Calculated properties

formula & symmetry & system & theory & remark & result & measured \\
\hline
strontium gallium nitride (Sr$_{3}$GaN$_{3}$) & #176 & - & PW91 & - & calculated E$_{g}$ 0.65 eV & - \\
Sn2Cd2SeTe3 & Pmm2 & -2.4% uniaxial strain along [001] & rev-vdW-DF2 & - & calculated E$_{g}$ 0.00 eV & - \\
ceria (CeO$_{2}$) & - & - & DFT (PBE) & - & isotropic Poisson ratio (VRH) 0.330; polycrystalline longitudinal sound velocity 6.111 km/s; speed of sound (shear waves, polycrystal) 3.079 km/s; θ$_{D}$^el 429.6 K & Poisson's ratio 0.3 (fluorite, 298 K), longitudinal speed of sound 6.357 km/s (cubic fluorite, ceramic, ultrasonic time of flight in Paris-Edinburgh press), transverse speed of sound 3.39 km/s (cubic fluorite, ceramic, ultrasonic time of flight in Paris-Edinburgh press), Debye temperature 455 K (polycrystal, calorimetric, T^3 term of the heat capacity below 10 K) \\
CdS (cadmium sulfide) & #187 & - & PBE+D4 & - & near-Fermi-level density of states (DOS, window half-width ≈ 0.4 eV) 0.180 states/eV per atom; energy relative to zinc blende 263.8 meV atom⁻¹ & - \\
hafnium vanadium oxide (HfV$_{3}$O$_{8}$) & #115 & - & DFT (PBEsol) & - & theoretical density 6.613 g/cm3; average distance from each atom to its closest neighbor 1.912 Å; a-axis lattice constant 3.369 Å; c-axis lattice parameter 10.16 Å & - \\
InBN2 & P3m1 & - & DFT (PBE) & - & lowest optical phonon frequency at Γ (imaginary shown as negative) 137.3 cm-1 & - \\
AlInPAs & #25 & at 2 GPa & GW (G0W0 from PBE) & - & calculated smallest direct gap 1.617 eV & - \\
Mg8TbGdAu2 & Cmmm & - & PBE+U & - & mean atomic volume 23.5 A^3/atom & - \\
β-copper(I) chloride & - & +1% biaxial strain in the (0001) plane & DFT (PBE) & - & perpendicular strain ε$_{⊥}$ along the (0001) normal -0.992 % & - \\
cubic calcium zirconate & - & at 1.5 GPa & rigid-ion Morse (force field) & without LO-TO splitting & highest-frequency Γ mode without LO–TO splitting 943 cm-1 & - \\
chromium palladium silicide (Cr$_{3}$PdSi$_{6}$) & #12 & - & DFT (PBE) & - & a-axis lattice constant 5.879 Å; lattice parameter b 3.688 Å; c-axis lattice parameter 13.50 Å; lattice parameter β (conventional cell) 97.80 degrees & - \\
magnesium zinc oxide (MgZn$_{6}$O$_{7}$) & #44 & +3% biaxial strain in the (001) plane, other dimensions held & PBE+D3(BJ) & - & m$_{e}$* 0.17 m0 & - \\
lutetium scandium aluminum nitride (LuSc$_{2}$AlN$_{4}$) & #139 & at 6 GPa & SevenNet-0 (machine-learned potential) & - & mean atomic volume 11.1 A^3/atom & - \\
TaSi4C3Ge2 & P3m1 & - & GFN1-xTB (tight binding) & - & mean atomic volume 14.5 A^3/atom & - \\
Cu$_{2}$SiO$_{3}$ & #36 & - & HSE03 & - & calculated smallest direct gap 2.781 eV & - \\
yttrium scandium indium nitride (YScIn$_{2}$N$_{4}$) & #69 & +3% uniaxial strain along [010] & DFT (PBE) & - & a-axis lattice constant 6.614 Å; lattice parameter b 9.829 Å; c-axis lattice parameter 13.12 Å; theoretical density 6.536 g/cm3; average distance from each atom to its closest neighbor 2.322 Å; shortest N nearest-neighbour distance 2.307 Å & - \\
titanium tantalum carbide (TiTaC$_{2}$) & #123 & - & DFT (PBEsol) & without LO-TO splitting & highest-frequency Γ mode without LO–TO splitting 641 cm-1 & - \\
EuNb3W3Sn5 & R-3m & - & PBE+U & - & maximum spin magnetic moment on a single atom 6.700 μ_B & - \\
Al$_{2}$In$_{2}$O$_{3}$S$_{3}$ & #146 & - & MACE-MPA-0 (machine-learned potential) & - & isotropic shear modulus μ (Hill approximation) 19.16 GPa; VRH-averaged elastic modulus E 53.55 GPa; elastic stiffness c11 158.9 GPa; elastic stiffness c12 127.7 GPa; elastic stiffness c13 36.06 GPa; elastic stiffness c33 113.5 GPa & - \\
ZnSiO$_{3}$ (zinc metasilicate) & #44 & started as Imm2 & r²SCAN+rVV10 & - & harmonic average of the effective mass of holes over crystal directions 1.046 m0 & - \\
Al4As3Sb & R3m & -2% biaxial strain in the (0001) plane & DFT (PBE) & - & lowest optical phonon frequency at Γ (imaginary shown as negative) 46.99 cm-1 & - \\
InB$_{2}$P$_{3}$ & #187 & - & optB86b-vdW & - & near-Fermi-level density of states (DOS, window half-width ≈ 0.4 eV) 0.296 states/eV per atom & - \\
GaInSSe & #160 & -0.8% biaxial strain in the (0001) plane & PBE+D3(BJ) & - & E(ε) − E(0) 1.114 meV atom⁻¹; average in-plane stress (σ$_{xx}$ + σ$_{yy}$)/2 (tensile > 0) -0.823 GPa & - \\
Ba2LaNbO6 & C2/m & - & HSE06@PBE & - & calculated E$_{g}$ 4.97 eV & - \\
Cd2HgF6 & Immm & - & HSE06@PBE & - & calculated E$_{g}$ 4.08 eV & - \\
HfSnP2I2 & Pm & - & PBE+D3(BJ) & - & near-Fermi-level density of states (DOS, window half-width ≈ 0.2 eV) 0.321 states/eV per atom & - \\
CuF$_{2}$ (copper(II) fluoride) & - & 2D form, +2.4% biaxial strain in its plane & PBEsol+U & - & electron affinity 5.94 eV & - \\
CdZn2O3 & P63mc & +2.4% uniaxial strain along [0001] & PET-OMAD-S (machine-learned potential) & - & E(ε) − E(0) 3.192 meV atom⁻¹; applied uniaxial stress (σ > 0 for tension) 3.377 GPa & - \\
NiAs-type scandium monotelluride & - & +1% biaxial strain in the (0001) plane & AM05 & doubtful & ⟨v$_{F}$⟩ 3.459 10⁵ m/s & - \\
strontium manganese cobalt oxide (Sr$_{2}$MnCoO$_{6}$) & #123 & -2% uniaxial strain along [110] & DFT (PBEsol) & - & magnetic moment per atom 0.53 μ_B/atom & - \\
NbReS4 & P-6m2 & - & r²SCAN+D3(BJ) & - & ΔE$_{f}$ -0.88 eV atom⁻¹ & - \\
silver gold iodide (Ag$_{3}$AuI$_{4}$) & #156 & - & PBE+D3(BJ) & - & mean atomic volume 30.7 A^3/atom & - \\